First-principles data

Pb3Si3N8 (space group C2); PET-OMat-S (machine-learned potential); volume 13 Å3/atom
SrCu2O2 (space group I41/amd), -0.8% biaxial strain in the (001) plane; MACE-MPA-0 (machine-learned potential); volume 15 Å3/atom
B2NP (space group R3m), +1.6% axial strain in the [0001] direction; GFN1-xTB (tight binding); volume 9 Å3/atom
wurtzite cadmium(II) selenide, +1.2% (0001) biaxial strain; PBE; volume 30 Å3/atom; vs measured: unstrained CdSe (P63mc): volume = 28.05 Å³/atom (diffraction)
palladium (space group Fm-3m); PBE; volume 15 Å3/atom; vs measured: volume = 14.71 Å³/atom (diffraction)
SiSn (space group R3m); GFN1-xTB (tight binding); volume 27 Å3/atom
NbW (space group Cmmm); PBE; volume 17 Å3/atom
MnCoSn4 (space group I422); PBEsol (remark: not the ground state); volume 19 Å3/atom
VWN2 (space group Pmn21); PET-OMat-S (machine-learned potential); volume 11 Å3/atom
Al6N2As3Sb (space group P3m1); LAK; volume 20 Å3/atom
GeMoCSn (space group P3m1); PBE; volume 19 Å3/atom
KMgSb (space group P4/nmm); LDA; volume 30 Å3/atom; vs measured: volume = 31.65 Å³/atom (diffraction)
Sc2Fe3Ge5 (space group Ibam); PBE; volume 15 Å3/atom
β-stannous telluride, +1.5% (001) biaxial strain; PBE; volume 34 Å3/atom; vs measured: unstrained SnTe (Fm-3m): volume = 31.11 Å³/atom (diffraction)
Al4N3Sb (space group P3m1); r2SCAN+D3(BJ) (remark: doubtful: the cell may not be fully relaxed); volume 21 Å3/atom
hcp Fe (space group P63/mmc); MEAM (force field); volume 12 Å3/atom; vs measured: Fe (Im-3m): volume = 11.78 Å³/atom (298 K, diffraction)